Simulation summary

1. monoclinic Ga$_3$P$_4$H$_3$ [Cm]: DFT-r2SCAN atomic volume 17.0 Å3/atom
2. orthorhombic CsAu$_2$As [Pnma]: DFT-r2SCAN atomic volume 33.3 Å3/atom
3. orthorhombic CsNbMo$_2$S$_6$ [Amm2]: r²SCAN+rVV10 atomic volume 24.2 Å3/atom
4. tetragonal CrMnPt$_2$ [I4/mmm]: DFT-PBE atomic volume 14.4 Å3/atom
5. tetragonal Rb$_3$VO$_4$ [I-42m]: r²SCAN+rVV10 atomic volume 20.5 Å3/atom
6. cubic Na$_6$O(SO$_4$)S [F-43m]: DFT-r2SCAN atomic volume 15.9 Å3/atom
7. KAuTe2 [P4/mbm]: DFT-r2SCAN atomic volume 34.1 Å3/atom
8. C15 GdIr$_2$: DFT-r2SCAN atomic volume 18.0 Å3/atom; vs experiment: volume 17.93 Å³/atom (diffraction)